With r2SCAN, we obtain for a two-dimensional crystal of MoWS4 an E_vac − E_VBM of 6.03 eV.
Calculations on SnMg2SiN4 (#82) with GLLB-SC yield an effective mass of electrons of 0.30 m₀.
With MACE-MPA-0 (machine-learned potential), we obtain for Ti5HfC2N2 (#5) a Voigt–Reuss–Hill shear modulus of 102.1 GPa, a VRH Young's modulus of 262.5 GPa, a Hill-averaged Poisson ratio of 0.285, a polycrystalline longitudinal elastic wave velocity v_l of 7.254 km/s, a shear sound speed (polycrystalline) of 3.975 km/s and an elastic Debye temperature θ_D of 575.2 K.
With PBE, we obtain for AlTiC2 (#123) a compression modulus of 214 GPa.
Calculations on AlB2 (#191) with PET-OMat-S (machine-learned potential) yield an average volume per atom of 8.6 A^3/atom.
Calculations on HfZrN2 (P3m1) (at 12 GPa) with WC yield a calculated bandgap energy of 0.00 eV.
Calculations on rhombohedral graphite (C) (R-3m starting geometry (form 2)) with GFN1-xTB (tight binding) yield an average volume per atom of 8.5 A^3/atom. As measured, it has a volume of 8.74 Å³/atom (diffraction).
Calculations on GaCa4Sb (#166) with PET-MAD-S 1.6 (machine-learned potential) yield a compression modulus of 32 GPa.
With PBEsol, we obtain for Al2O3 (#148) (+1.6% (0001) biaxial strain) a strain energy of 7.452 meV/atom and an avg. in-plane stress (+ = tension) of 8.297 GPa.
Calculations on TiO2 (#180) with r2SCAN yield an effective mass of electrons of 1.21 m₀. In the lab, TiO2 (anatase, I41/amd) shows an electron mass of 1 m_e (smallest effective mass, slightly oxygen-deficient).
With PBE, we obtain for Ni6FeMn (#123) (+1.2% (001) biaxial strain) a N(E) within ~0.2 eV of E_F of 0.722 states/eV per atom, a spin polarization P close to the Fermi level of -43.72 %, a max. atomic spin moment m_s of 3.367 Bohr magnetons, a strain energy of 2.358 meV/atom and an avg. in-plane stress (+ = tension) of 2.657 GPa.
With MACE-MPA-0 (machine-learned potential), we obtain for CoPt2Ni3 (Cm) (+1.6% biaxial strain in the (100) plane) a strain energy of 4.776 meV/atom and an avg. in-plane stress (+ = tension) of 3.594 GPa.